First-principles data

When Ba1 In2 La1 (P4/mmm) is calculated with hybrid DFT (HSE06), the cell volume per atom is 35 A^3/atom.

We ran vdW-DF3-opt2 on h-BN (+1.5% shear strain between [1-100] and [0001]) (remark: doubtful: the differences between the cells may be largely numerical noise or rounding; without LO-TO splitting) and found that its ω$_{max}$(Γ) is 1348 1/cm. In experiments on unstrained BN (hexagonal, AA' stacking, P63/mmc), the highest zone-centre phonon is 1367 cm⁻¹ (infrared spectroscopy).

When Nb1 Pt1 Ta3 (Cm) is calculated with DFT (r2SCAN), the mean bond length at the Nb site for 14-fold coordination is 3.012 Å and the mean bond length at the Ta site for 14-fold coordination is 3.005 Å.

When Au2Tl2I3Br5 (P1) (-1.5% biaxial strain in the (001) plane) is calculated with r2SCAN+rVV10, the maximum first-shell Tl–neighbour separation r$_{max}$ is 4.309 Å and the lattice strain Δd/d$_0$ of the (001) planes is 1.049 %.

We ran r2SCAN+D3(BJ) on Bi3 Br4 S4 Sb1 (P1) (-1.2% biaxial strain in the (100) plane) (remark: without LO-TO splitting) and found that its ω$_{max}$(Γ) is 321 1/cm.

We ran DFT (LDA) on Au1 Cu2 Pd1 Pt1 (Cm) (at 10 GPa) and found that its cell volume per atom is 13 A^3/atom.

We ran DFT (r2SCAN) on Ag1 Au5 F4 S2 (C2/m) and found that its cell volume per atom is 17 A^3/atom.

We ran DFT (r2SCAN) on Al2 Co3 W1 (P4/mmm) and found that its density of states within about 0.2 eV of the Fermi energy is 0.395 states/eV per atom.

We ran MACE-MPA-0 (machine-learned potential) on Ge3 La1 Pt1 (I4mm) and found that its softest optical mode frequency at q = 0 (negative if unstable) is 69.65 1/cm.

We ran DFT (PBEsol) on Cd2 Hg1 S4 Zn1 (P3m1) and found that its direction-averaged hole mass m$_h$ (harmonic mean) is 0.239 mₑ, its G$_H$ is 19.26 GPa, its E$_{Hill}$ is 52.47 GPa, its elastic tensor component C$_{11}$ is 87.13 GPa and its elastic tensor component C$_{12}$ is 51.11 GPa.

We ran DFT (PBEsol) on Zr3C2 (P-3m1) (-1.5% biaxial strain in the (11-20) plane) (remark: without LO-TO splitting) and found that its ω$_{max}$(Γ) is 588 1/cm.

We ran DFT (PBEsol) on PdFeOTe (P4/nmm) (-1.5% uniaxial strain along [110]) and found that its net magnetic moment μ is 0.8 μB/atom.

We ran DFT (LDA) on In2Ga2STe3 (P3m1) (remark: doubtful: it includes the strain energy of another functional's geometry) and found that its formation enthalpy is -0.3 eV atom⁻¹.

When WMoS4 (P-6m2) (+4.5% biaxial strain in the (0001) plane) is calculated with HSE06+D3(BJ), the theoretical energy band gap is 0.5 eV. In experiments on unstrained WMoS4 (alloy, P63/mmc), the band gap is 1.4 eV (photoluminescence at ambient conditions).

We ran DFT (PBEsol) on P1 S2 Y3 (Immm) and found that its formation enthalpy is -2.1 eV atom⁻¹.

When S2 Se1 Zn3 (Immm) is calculated with MACE-MPA-0 (machine-learned potential), the cell volume per atom is 17 A^3/atom.

When 3R-AgAlO$_2$ (-0.8% biaxial strain in the (0001) plane) is calculated with hybrid DFT (HSE06), the theoretical energy band gap is 2.8 eV. In experiments on unstrained AgAlO2 (3-layer polytype, R-3m), the band gap is 3.2 eV (powder, diffuse reflectance).

When B2 Fe2 Ga1 (Cmmm) is calculated with DFT (PBEsol), the density of states within about 0.2 eV of the Fermi energy is 0.480 states/eV per atom, the spin polarisation near the Fermi level is -10.04 %, the G$_H$ is 94.76 GPa, the E$_{Hill}$ is 249.1 GPa, the maximum local spin moment is 1.246 Bohr magnetons and the Hill-averaged Poisson ratio is 0.315.

When ordered In$_{0.5}$Al$_{0.5}$Sb (P3m1) (+3% biaxial strain in the (11-20) plane) is calculated with DFT (PBEsol), the E$_{strained}$ − E$_{unstrained}$ is 15.89 meV atom⁻¹ and the average in-plane stress (tensile positive) is 2.614 GPa.

We ran DFT (PBEsol) on La2RhTe (R-3m) and found that its formation enthalpy is -1.1 eV atom⁻¹.

When Ca1 Ga2 Pd2 Sr1 (P$\bar{3}$m1) (on the lattice of SrCaAu2Ga2) is calculated with hybrid DFT (HSE06) (remark: without LO-TO splitting), the ω$_{max}$(Γ) is 202 1/cm.

We ran MN12-SX on Ca1 Mo1 O4 (Cmcm) and found that its theoretical energy band gap is 5.5 eV. In experiments on Ca1 Mo1 O4 (I41/a), the band gap is 3.87 eV (powder, optical band gap).

When F5 Pd1 Rb2 (P4/mmm) is calculated with DFT (PBEsol), the density of states within about 0.2 eV of the Fermi energy is 0.066 states/eV per atom.

We ran hybrid DFT (HSE06) on Rb2K2Sr3CaSb4 (Fmm2) and found that its theoretical minimum direct band gap is 1.915 eV.